Calculated properties

formula  symmetry  case  expt.  method  remark  result
orthorhombic (Pca2_1) Hf0.5Zr0.5O2(001) ferroelectric capacitor with W(110) electrodes at zero bias  -  8 cation planes thick, ordered alloy, bcc W strained to fit the film, abrupt single-domain model, polarization counted from cubic fluorite, with 1/2 O added and 1/2 H added for each outermost cation at its top interface, polarized toward the top interface  -  LDA on r2SCAN+rVV10 geometries  not checked against measurements; includes any change in the interface's reconstruction  energy change from the stoichiometric interface (relative to O2 and H2 at 0 K, uncorrected) -4.95 eV per OH added
monoclinic ZrO2  P21/c  N on O's site, charge -1, at a 4-fold site of O, C1 symmetry, atom: the defect's N, with 4 Zr and 1 O as neighbours  -  r²SCAN  -  on-site force constant (stiffest axis, with all other atoms held) 21.1 eV/Å²; on-site force constant (middle axis, with all other atoms held) 16.5 eV/Å²; on-site force constant (softest axis, with all other atoms held) 14.0 eV/Å²
amorphous In-Ga-Zn oxide (In:Ga:Zn = 10:1:1)  -  In atom (neighbours O at 2.19, 2.20, 2.24, 2.24 and 2.24 Å; H at 1.85 Å; nearest metal In at 3.28 Å; 1.85 Å from the defect) at interstitial H (charge -1; as H on metal; nearest metals In at 1.9 Å, In at 2.3 Å, In at 2.9 Å, Ga at 3.1 Å and Ga at 3.4 Å)  -  LAK ΔSCF on r2SCAN geometries  not checked against measurements; a learned potential made the glass; usually not the lowest form at this charge; without the cell's charged background, about 0.2 eV higher per unit of positive charge  core-level In 3d binding-energy shift (relative to its element's mean in the defect-free film) -0.04 eV
α-cristobalite SiO2(101) with 4.9 single silanols per nm²  -  C atom (bonded to 3 H and C; 1.6 Å above the adsorbate-free surface's top heavy atom; one of 2 alike) of intact adsorbed GaEt3, coverage 0.61 per nm²  -  r2SCAN ΔSCF on r2SCAN+rVV10 geometries  not checked against measurements  core-level C 1s binding-energy shift (relative to C bonded to 3 H and C in gaseous GaEt3) -0.94 eV; initial-state part of the C 1s shift (relative to C bonded to 3 H and C in gaseous GaEt3) -0.23 eV; final-state (screening) part of the C 1s shift (relative to C bonded to 3 H and C in gaseous GaEt3) -0.71 eV
CoSi  P213  Mo on Si's site  -  PBEsol + defect scattering theory  not checked against measurements; only the initial slope, as a whole at.% may add far less; may not be converged with the cell's size  residual resistivity in the dilute limit 173 μΩ cm per at.%
monoclinic (P21/c) Hf0.5Zr0.5O2 with Gd on 6.25% of the cation sites, Ti on 3.12% of the cation sites and compensating vacancies on 1.56% of the O sites  -  stress-free, one quasi-random Zr15Hf14Gd2TiO63 cell  -  r2SCAN+rVV10  -  effective coordination number of Gd 6.7; mean bond length of Gd 2.287 Å; effective coordination number of Hf 6.6; mean bond length of Hf 2.126 Å; effective coordination number of Zr 6.6; mean bond length of Zr 2.139 Å
the gas-phase ion-pair formation e⁻ + IrBr(CO) → IrBr⁻ + CO⁺ + e⁻  -  -  -  r2SCAN-D4//ωB97X-D3(BJ)  not checked against measurements; a ground state's spin is unsure  thermochemical threshold energy at 0 K 14.71 eV
bare W(110)  -  surface W atom (bonded to 10 W, and to N of the adsorbate; 0.1 Å above the adsorbate-free surface's top heavy atom; one of 2 alike) beside intact adsorbed N2H4, coverage 0.88 per nm²  -  r2SCAN on r2SCAN+rVV10 geometries  -  Bader charge of W (ground state) 0.17 e; Bader charge of W (with the core hole, counting its charge) -0.41 e
gas-phase dissociative electron attachment e⁻ + Hthd → thd⁻ + H  -  parent molecule: 2,2,6,6-tetramethyl-3,5-heptanedione (enol), thd: the neutral radical of the 2,2,6,6-tetramethyl-3,5-heptanedionato ligand  -  r2SCAN-D4//ωB97X-D3(BJ)  not checked against measurements  thermochemical threshold energy at 0 K 1.26 eV
lithium calcium silicide LiCaSi2  Pnma  lattice parameters b < a < c  a = 7.98, b = 3.8, c = 10.69 Å (diffraction, on the paper's own axes)  r²SCAN  -  lattice constant a 7.952 Å; lattice constant b 3.802 Å; lattice constant c 10.635 Å
the aqueous equilibrium [Fe(H2O)6]²⁺ + C2O4²⁻ ⇌ [Fe(C2O4)(H2O)4] + 2 H2O  -  ligand, in any protonation state: oxalate  -  PBE0-D3(BJ)/SMD//B3LYP-D4 with 12 explicit outer waters  the same calculation in ωB97M-V/SMD missed its lab check; the method's mean absolute error on like measurements is 2.2 log units  log10 of the binding constant at 25 °C 7.1
Ge (Fd-3m) doped with 0.463 at.% substitutional Sb (2.0×10²⁰ cm⁻³)  -  periodically doped with neutral impurities, r2SCAN cell parameters from before doping, excluding SOC, CB edge read at the L point  -  r²SCAN  not checked against measurements  energy of the conduction valley at Γ relative to the band edge (undoped host) -0.062 eV; change on doping in the energy of the conduction valley at Γ relative to the band edge 0.007 eV; energy of the conduction valley at 0.81 of the way from Γ to X relative to the band edge (undoped host) 0.346 eV; change on doping in the energy of the conduction valley at 0.81 of the way from Γ to X relative to the band edge -0.007 eV
reaction PF2Br(g) + e⁻ → PFBr⁻(g) + F(g)  -  -  -  B2GP-PLYP-D3(BJ)//ωB97X-D3(BJ)  not checked against measurements  thermochemical threshold energy at 0 K 3.90 eV
sinoite (disilicon dinitride oxide)  -  Be substitutional on Si (Be_Si)  -  r²SCAN  -  Bader charge of the Be atom (defect charge 0) 1.75 e; Bader charge of the Be atom (defect charge -2) 1.75 e
a-Ga-Zn-O (cation ratio Ga:Zn = 2:1)  -  Ga atom (neighbours O at 1.82, 1.88 and 1.94 Å; nearest metal Ga at 2.98 Å; 1.71 Å from the defect) with the most spin in its sphere at an O vacancy holding one H (charge 0; as H on metal; the missing O was bonded to 3 Ga; nearest metals Ga at 1.7 Å, Ga at 1.7 Å, Ga at 2.0 Å, Ga at 3.3 Å and Zn at 3.4 Å)  -  r²SCAN  not checked against measurements; a learned potential made the glass; this method's Ga and In couplings were 30 to 70% too small in two measured radicals; the isotropic part lacks core polarization; this form is never the stable one in HSE06  isotropic ⁶⁹Ga hyperfine coupling 3059 MHz; principal ⁶⁹Ga hyperfine value (smallest in size) 2985 MHz; principal ⁶⁹Ga hyperfine value (middle in size) 2987 MHz; principal ⁶⁹Ga hyperfine value (largest in size) 3206 MHz
diamond cubic silicon  Fd-3m  interstitial B atom (B_i), charge 0, spin 1/2, about Cs symmetry, nucleus: Si with 4 Si at 2.34 to 2.35 Å, 3.48 Å from the atom with the most spin, mean of 2 alike  -  HSE  this charge is never the stable one; the isotropic part lacks core polarization  isotropic ²⁹Si hyperfine coupling a -27.4 MHz; axial ²⁹Si hyperfine coupling b (A∥ = a + 2b) -3.32 MHz
bare AlN(10-10)  -  band of the rock of CH3 bonded to Si (mixed with the rock of CH3 bonded to Al and Si; the 2nd highest in wavenumber of 3 such; 2 modes per cell) at the reacting site after the step SiMe3(NMe2) → SiMe3* + NMe2*, cell area 0.9 nm²  -  r2SCAN+rVV10  not checked against measurements; the product may have lower forms  infrared intensity (per cell, field normal to the surface) 0.6 km/mol
SiPh(OMe)3 adsorbed on bare Co(0001)  -  molecular adsorption, coverage 0.68 nm⁻²  -  r2SCAN+rVV10  this method missed its lab check  adsorption energy (negative if bound) -2.85 eV
exit-channel complex of the gas-phase NbF5 + Al(C2H5)3 → Nb(C2H5)F4 + Al(C2H5)2F ligand exchange  -  singlet spin state  -  ωB97X-D3(BJ)  -  Al-F distance (bond that the reaction forms) 1.81 Å; Al-F Mayer bond order (bond that the reaction forms) 0.56
perovskite SrTiO3 with 2 Sc for Ti and 1 O vacancy in 4 formula units  -  lowest arrangement found, stress-free, space group Cm, pseudocubic axes a ≤ b ≤ c  -  PBEsol on r2SCAN+rVV10 geometries  not checked against measurements  mean Born effective charge of Sr along a 2.48 e; mean Born effective charge of Sr along b 2.45 e; mean Born effective charge of Sr along c 2.56 e; mean Born effective charge of Sc along a 4.71 e; mean Born effective charge of Sc along b 4.10 e; mean Born effective charge of Sc along c 4.01 e
zinc-blende gallium phosphide  F-43m  B substitutional on P (B_P), defect charge -2, carrier-phonon scattering not included  -  r2SCAN + T-matrix and Boltzmann transport  this method missed its lab check on dopants that give free carriers; the defect's scattering is probably a little low  threshold defect concentration (lowering the lattice thermal conductivity at 300 K by 10%) 3.7e+19 cm⁻³; threshold defect concentration (lowering the lattice thermal conductivity at 300 K by 50%) 6e+20 cm⁻³
clean Cu(100) single-crystal surface  -  ordered monolayer of the amine C8H19N (R-NH2 → RNH2*, R = octyl), surface density 4.51 molecules per nm², 2 in each cell  -  r2SCAN+rVV10 on rev-vdW-DF2 geometries  not checked against measurements; not every molecule is bonded to the surface  reaction energy per molecule (from the uncoated surface and the gas, negative if favourable) -1.34 eV
an adatom of Se on free-standing monolayer GaSe  -  -  -  HSE  the defect holds the carrier little better than the perfect sheet does; the same atoms are lower as another defect; such values missed their lab check  transition level above valence band (-1/-2) 3.44 eV; transition level below conduction band (-1/-2) -0.59 eV; transition level relative to the vacuum level (-1/-2) -2.87 eV
gas-phase reaction Mo(cod)(CO)4 → Mo(cod)(CO)3 + CO  -  cod: 1,5-cyclooctadiene  -  ωB97M-V//PBE0-D3(BJ)  this method missed its lab check  bond dissociation enthalpy at 298 K 149.5 kJ/mol; Gibbs energy of reaction at 298 K and 1 bar 100 kJ/mol; Gibbs energy of reaction at 500 K and 1 bar 66 kJ/mol; Gibbs energy of reaction at 700 K and 1 bar 33 kJ/mol
the gas-phase dissociative electron attachment e⁻ + Al(NMe2)3 → Al(NMe2)2⁻ + NMe2  -  -  -  r2SCAN-D4//ωB97X-D3(BJ)  not checked against measurements  thermochemical threshold energy at 0 K 2.59 eV
asymmetric 61.9° grain boundary (1 -5 5)/(-7 -1 1) (Σ17) in fcc Au  -  -  -  r2SCAN + Landauer transport  this method missed its lab check  specific resistance 0.192 fΩ m²; mean electron reflection probability (incident from the (1 -5 5) grain) 15.2 %; mean electron reflection probability (incident from the (-7 -1 1) grain) 13.8 %; Landauer conductance per area 0.7560 ×10¹⁵ S/m²
Si44N62H26 model of a-SiN:H with 20% hydrogen content  -  reaction Si-N + HF → Si-F + H-N of one molecule with one Si-N bond, for one representative 1.76 Å Si–N bond, attacked Si coordinated by 4 N, leaving N by 3 Si, at 120° and 122° to the breaking bond  -  r2SCAN on r2SCAN+rVV10 geometries  not checked against measurements; the glass is a bond-switching model  energy of the molecule beside the bond before it reacts (relative to the free gas and the empty glass) -0.22 eV
HZO (HfZrO4)  Cmmm  interstitial Cu atom (Cu_i)  -  HSE  a lower state may be missing; this method missed its lab check on levels  zero phonon line (electron capture at charge +2) 3.01 eV; relaxation energy (electron capture at charge +2) 1.41 eV; mean phonon energy (electron capture at charge +2) 59 meV; classical barrier to nonradiative capture (electron capture at charge +2) 0.46 eV; emission peak if radiative (electron capture at charge +2) 1.61 eV; emission width at 300 K (electron capture at charge +2) 0.75 eV
a-TiO2 with a surface OH coverage of 4.1 per nm²  -  reaction O-H* + Mo(NtBu)2(NMe2)2 → O-Mo(NtBu)2(NMe2)* + HNMe2 (Mo(NtBu)2(NMe2)2 = bis(tert-butylimido)bis(dimethylamido)molybdenum), 1.46 nm² supercell  -  r2SCAN+rVV10  not checked against measurements; one patch of a glass that a learned potential made  reaction energy (from the separated reactants to the adsorbed products) -2.63 eV; reaction energy (from the separated reactants to the separated products) -0.93 eV; desorption energy of the gaseous product 1.70 eV
Ta at the Σ5 symmetric tilt grain boundary on the (210) plane with [001] tilt axis in fcc Ir  -  substituted for Ir where the boundary is most open, one solute atom per 0.83 nm² of grain boundary  -  r²SCAN  this method missed its lab check  segregation energy from a substitutional site in bulk Ir (negative if bound) -0.09 eV
gaseous CoCl⁻  -  quartet, anion of: cobalt monochloride  -  ωB97X-D3(BJ)  -  zero-point energy 0.017 eV; harmonic wavenumber 276 cm-1
O vacancy in low-density a-InGaZnO4 (density 5.53 g/cm³)  -  S3 (168-atom structural model)  -  HSE06 (relaxed in HSE06)  a learned potential made the glass; not checked against measurements; corrected for the glass's own relaxation  long-range migration barrier from the deepest site (charge +2) 1.26 eV